DFT results

- hcp silver, relaxed from hcp: SCAN density of electronic states g(E) within roughly 0.2 eV on either side of the Fermi level 0.271 states/eV per atom
- LaCd4 in I4/mmm, +1.8% shear strain between [100] and [001]: DFT (PBEsol) density of electronic states g(E) within roughly 0.2 eV on either side of the Fermi level 0.737 states/eV per atom, strain-induced change in total energy 0.664 meV atom⁻¹, shear stress 0.502 GPa
- AuCu3-type LaBi3: WC density of electronic states g(E) within roughly 0.2 eV on either side of the Fermi level 0.564 states/eV per atom
- Al3NSb2 in P3m1, #156, lattice parameters set to Al3NAs2 values: DFT (PBE) density of electronic states g(E) within roughly 0.2 eV on either side of the Fermi level 0.325 states/eV per atom
- Sr2TiNbO6 in P4/mmm, +1.6% biaxial strain in the (100) plane: LAK density of electronic states g(E) within roughly 0.2 eV on either side of the Fermi level 0.233 states/eV per atom
- YS in Fm-3m, on the lattice of LaS: DFT (PBEsol) density of electronic states g(E) within roughly 0.2 eV on either side of the Fermi level 0.554 states/eV per atom, average v_F 7.437 10⁵ m/s, isotropic shear modulus μ (Hill approximation) 25.45 GPa, modulus of elasticity (Hill average) 62.86 GPa, C11 96.42 GPa, C12 11.09 GPa [measured: unstrained YS (Fm-3m): Young's modulus 125.5 GPa (single crystal, isotropic average of ultrasonic single-crystal elastic constants), C11 250 GPa, C12 20 GPa; unstrained YS (NaCl type, Fm-3m): shear modulus 48.88 GPa (polycrystal)]
- AlVGe2 in R3m, #160, pressure: 20 GPa: TPSS density of electronic states g(E) within roughly 0.2 eV on either side of the Fermi level 1.285 states/eV per atom, average v_F 3.041 10⁵ m/s
- AlB2-type yttrium diboride in P6/mmm, #191: r2SCAN meta-GGA density of electronic states g(E) within roughly 0.2 eV on either side of the Fermi level 0.285 states/eV per atom, average v_F 6.529 10⁵ m/s, isotropic shear modulus μ (Hill approximation) 157.7 GPa, modulus of elasticity (Hill average) 360.0 GPa, C11 370.2 GPa, C12 48.84 GPa
- Mn2FeSb in F-43m, #216: DFT (PBEsol) (remark: doubtful) density of electronic states g(E) within roughly 0.2 eV on either side of the Fermi level 0.856 states/eV per atom, average v_F 1.540 10⁵ m/s, spin polarization near the Fermi level 95.00 %, maximum local spin moment 2.803 μ_B, isotropic shear modulus μ (Hill approximation) 88.95 GPa, modulus of elasticity (Hill average) 231.2 GPa
- ScTiBiAlO6 in R3, #146, biaxially strained by +1.6% in the (0001) plane, cell otherwise fixed: DFT (PBEsol) density of electronic states g(E) within roughly 0.2 eV on either side of the Fermi level 0.272 states/eV per atom, spin polarization near the Fermi level 12.99 %, maximum local spin moment 0.186 μ_B, strain-induced change in total energy 6.948 meV atom⁻¹, average in-plane stress (tensile positive) 6.383 GPa
- VSe2 (vanadium diselenide) in P-3m1, #164: DFT (PBEsol) (remark: not the ground state) density of electronic states g(E) within roughly 0.2 eV on either side of the Fermi level 0.765 states/eV per atom, average v_F 3.216 10⁵ m/s, maximum local spin moment 0.000 μ_B
- PtNi3Pb2Si2 in Pm, #6: DFT (PBEsol) density of electronic states g(E) within roughly 0.2 eV on either side of the Fermi level 0.374 states/eV per atom